Task: estimate the PBE+D3(BJ) result for W3MoS8 (space group P-6m2) (at 4 GPa).
Answer: change in cell volume -5.653 %

Task: estimate the MACE-MPA-0 (machine-learned potential) result for MnNiCo6 (space group P4/mmm).
Answer: atomic volume 11.1 Å³ per atom

Task: estimate the GGA-PBEsol result for Sr2HfTiO6 (space group Pmm2) (+3% biaxial strain in the (100) plane).
Answer: unit cell dimension a 3.934 Å, unit-cell parameter b 8.171 Å, lattice parameter c 4.180 Å, ρ_calc 6.150 g cm⁻³, average distance from each atom to its closest neighbor 2.084 Å and minimum first-shell distance around Hf 1.990 Å

Task: estimate the GGA-PBEsol result for LiInTe2 (space group R-3m) (remark: doubtful).
Answer: density of electronic states g(E) within roughly 0.2 eV on either side of the Fermi level 0.226 states/eV per atom

Task: estimate the GGA-PBEsol result for AgCuAl (space group Imm2) (at 3 GPa).
Answer: unit cell dimension a 3.000 Å, unit-cell parameter b 3.213 Å, lattice parameter c 8.604 Å, ρ_calc 7.945 g cm⁻³, average distance from each atom to its closest neighbor 2.575 Å and minimum first-shell distance around Ag 2.675 Å

Q: What does PW91 give for BaFe2TiO6 (space group P4/mmm) (remark: doubtful: it includes the strain energy of another functional's geometry)?
A: The ΔHf is -1.82 eV atom⁻¹.

Measurements on unstrained TiO2 (P42/mnm) find a volume of 10.41 Å³/atom (diffraction).
Task: estimate the GGA-PBEsol result for rutile TiO2 (space group P42/mnm) (+1.5% uniaxial strain along [001]).
Answer: atomic volume 10.4 Å³ per atom

Experiment gives unstrained SiO2 (P41212) a highest zone-centre phonon of 1196 cm⁻¹ (powder, infrared spectroscopy).
Q: What does GGA-PBEsol give for alpha-cristobalite SiO2 (+1.2% uniaxial strain along [100]) (remark: without LO-TO splitting)?
A: The ω_max(Γ) is 1191 cm^-1.

As measured, Al2Se3 (Cc) has a volume of 24.63 Å³/atom (diffraction).
Q: What does PET-OMat-S (machine-learned potential) give for Al2Se3 (space group P61)?
A: The atomic volume is 25.7 Å³ per atom.

Task: estimate the r²SCAN result for TiW2NbSi4 (space group Pmm2) (+2% uniaxial strain along [010]).
Answer: unit cell dimension a 3.091 Å, unit-cell parameter b 8.104 Å, lattice parameter c 4.789 Å, ρ_calc 8.594 g cm⁻³, average distance from each atom to its closest neighbor 2.608 Å and minimum first-shell distance around W 2.575 Å

Q: What does SevenNet-l3i5 (machine-learned potential) give for CuAu-ordered Ga2AsP (+1% biaxial strain in the (001) plane)?
A: The atomic volume is 22.3 Å³ per atom.

Q: What does EAM (force field) give for Fe5W3 (space group Im-3m) (remark: without LO-TO splitting)?
A: The ω_max(Γ) is 300 cm^-1.

Q: What does LDA give for Fe7O8 (space group R-3m)?
A: The net spin moment is 0.28 μB/atom.

Task: estimate the PBE+D3(BJ) result for Cu2SnP2Cl2 (space group Fmm2) (+2.4% uniaxial strain along [001]).
Answer: distance from phosphorus to the furthest atom in its first coordination sphere 2.244 Å and mean lateral strain ε_lat -0.502 %

In experiments on unstrained SnTe (Fm-3m), the volume is 31.45 Å³/atom (diffraction).
Q: What does PET-OMat-S (machine-learned potential) give for rock salt SnTe (-1% biaxial strain in the (001) plane)?
A: The atomic volume is 32.2 Å³ per atom.

In the lab, Cu2O (Pn-3m) shows a volume of 12.97 Å³/atom (diffraction).
Task: estimate the LDA result for cuprite (Cu2O).
Answer: atomic volume 12.4 Å³ per atom

Task: estimate the rev-vdW-DF2 result for InGa2As3 (space group Imm2).
Answer: atomic volume 25.7 Å³ per atom

In the lab, AlSb (F-43m) shows a band gap of 1.58 eV (indirect).
Q: What does GW (G0W0 from PBE) give for zinc blende AlSb?
A: The calculated Eg is 1.73 eV.

Q: What does GGA-PBEsol give for PdSeO4 (space group C2/c) (+2.4% shear strain between [100] and [010])?
A: The average distance from each atom to its closest neighbor is 1.741 Å, the minimum first-shell distance around O is 1.689 Å and the distance from oxygen to the furthest atom in its first coordination sphere is 1.695 Å.

Task: estimate the LDA result for Ni3Zn3GaSb (space group Amm2) (at 4 GPa).
Answer: atomic volume 12.8 Å³ per atom

Task: estimate the r²SCAN result for MoSTe (space group P63mc) (remark: doubtful: it includes the strain energy of another functional's geometry).
Answer: ΔHf -0.56 eV atom⁻¹

Q: What does PBE+D3(BJ) give for Sc2F3Br3 (space group R3)?
A: The ΔHf is -2.86 eV atom⁻¹.

Task: estimate the LDA result for Pb2ZrTiO6 (space group Pmm2) (+1% biaxial strain in the (100) plane, other dimensions held).
Answer: strain energy 2.349 meV/atom and mean in-plane stress σ∥ (positive = tensile) 2.740 GPa

Q: What does PET-OMat-S (machine-learned potential) give for HfTaNb4N6 (space group P3m1)?
A: The ΔHf is -1.07 eV atom⁻¹.

Task: estimate the GGA-PBEsol result for SrCu2O3 (space group Cmmm).
Answer: atomic volume 13.1 Å³ per atom

Q: What does GGA-PBEsol give for HfZrO4 (space group P21/c) (remark: doubtful: it includes the strain energy of another functional's geometry)?
A: The ΔHf is -3.55 eV atom⁻¹.

Q: What does GGA-PBEsol give for LiCu3O2 (space group Pn-3m)?
A: The atomic volume is 10.4 Å³ per atom.

Q: What does r²SCAN give for YSc4InN6 (space group C2)?
A: The calculated lowest direct bandgap is 1.837 eV.

Task: estimate the GGA-PBE result for HfTi3O8 (space group Cm) (-1.5% biaxial strain in the (100) plane).
Answer: distance from hafnium to the furthest atom in its first coordination sphere 2.317 Å and strain perpendicular to the (100) plane 1.498 %

Task: estimate the PBE+D3(BJ) result for Al2B2N2AsP (space group P-6m2) (+1.2% shear strain between [11-20] and [0001]).
Answer: minimum optical phonon frequency ω_min at the Γ point (imaginary modes negative) -101.1 cm^-1

Measurements on NiSb (P63/mmc) find a formation enthalpy of -20 kcal/mol (298 K).
Q: What does GGA-PBEsol give for NiSb (space group F-43m)?
A: The ΔHf is 0.23 eV atom⁻¹.

Q: What does GGA-PBEsol give for Ge3C (space group P63mc)?
A: The atomic volume is 17.1 Å³ per atom.